Computed values

1. Cr2B3 [Cmcm]: PBEsol cell volume per atom 8 Å³ per atom [experiment: volume = 8.10 Å³/atom (diffraction)]
2. Y3Ru2Sn [P4/mmm]: PET-OMat-S (machine-learned potential) cell volume per atom 22 Å³ per atom
3. Ni2PdCuIn8 [P422]: r2SCAN cell volume per atom 19 Å³ per atom
4. La4ZnCdAs8 [I-42m], +1.5% uniaxial deformation along [100]: PBEsol cell volume per atom 24 Å³ per atom
5. ZrP12 [Fm-3m]: r2SCAN cell volume per atom 20 Å³ per atom
6. Ba3La6CoIr2 [P-31m]: PBEsol cell volume per atom 37 Å³ per atom
7. C2H7ClN4O5 [P21/c], under 4 GPa: LDA cell volume per atom 8 Å³ per atom
8. Ge2N2O [Cmc21]: PBEsol cell volume per atom 14 Å³ per atom [experiment: volume = 13.68 Å³/atom (diffraction)]
9. WMoAuAl5 [Pmm2]: r2SCAN cell volume per atom 15 Å³ per atom
10. Mn3ZnGe2 [P6/mmm]: SevenNet-0 (machine-learned potential) cell volume per atom 15 Å³ per atom
11. MnNi2As [P4/mmm], -2.4% biaxial strain in the (001) plane: PET-OMat-S (machine-learned potential) cell volume per atom 12 Å³ per atom
12. CaIn2BaCl6 [R3]: AM05 cell volume per atom 34 Å³ per atom